Simulation summary

[QSGW with the vertex] alpha-quartz silica: E_g (QSGW with vertex corrections) = 10.65 eV, minimum direct band gap from QSGW with vertex corrections = 10.94 eV; vs experiment: band gap = 9.0 eV (quartz, approximate); SiO2 (P42/mnm): optical gap = 8.75 eV (single crystal, 290 K, optical absorption threshold)
[QSGW with the vertex] LiF (Fm-3m): E_g (QSGW with vertex corrections) = 15.91 eV, minimum direct band gap from QSGW with vertex corrections = 15.91 eV; vs experiment: band gap = 13.6 eV (direct), band gap = 14.0 eV (rock-salt, approximate)
[QSGW with the vertex] SiC2F8 (C2, #5): E_g (QSGW with vertex corrections) = 12.66 eV, minimum direct band gap from QSGW with vertex corrections = 12.73 eV
[QSGW with the vertex] rock-salt sodium fluoride: E_g (QSGW with vertex corrections) = 13.12 eV, minimum direct band gap from QSGW with vertex corrections = 13.12 eV; vs experiment: band gap = 11.5 eV (approximate value)